DFT results

We ran r²SCAN on Cu2HgS2SeSiTe (Cm) (+1% uniaxial strain parallel to [001]) and found that its volume per atom is 22.2 Å3/atom. When Cd6Au (R-3) is calculated with HSE, the ΔHf is -0.06 eV/atom. We ran HSE on β-beryllium monoxide (-2% uniaxial strain parallel to [100]) and found that its calculated minimum direct band gap is 9.270 eV, its harmonic mean of the directional hole effective masses is 1.310 m_0, its elastic strain energy is 2.686 meV/atom and its axial stress under uniaxial loading (tensile positive) is -5.732 GPa. In experiments on unstrained BeO (P63mc), the band gap is 10.59 eV (ground-state structure, not zinc-blende). We ran PET-OMat-S (machine-learned potential) on NbRu2Zn (Fm-3m) and found that its GH is 64.16 GPa, its VRH Young's modulus is 174.3 GPa, its elastic stiffness c11 is 256.2 GPa, its elastic stiffness c12 is 178.7 GPa, its elastic stiffness c44 is 89.96 GPa and its isotropic Poisson ratio (VRH) is 0.358. When BaIn2Ir (Cmcm) ((001) biaxial strain, ε = +1%) is calculated with r²SCAN, the volume per atom is 26.6 Å3/atom. As measured, unstrained BaIn2Ir (Cmcm) has a volume of 25.71 Å³/atom (diffraction). We ran DD-r2SCANH on Ag2BiCl6Tl (R-3) and found that its calculated minimum direct band gap is 4.976 eV. We ran PBEsol+U on MgMnMo2O8 (P2) (under biaxial strain of +1% in the (010) plane, other dimensions fixed) and found that its net magnetization is 0.42 μB per atom. When K2MnS2 (Ibam) is calculated with r2SCAN0, the calculated bandgap energy is 3.98 eV.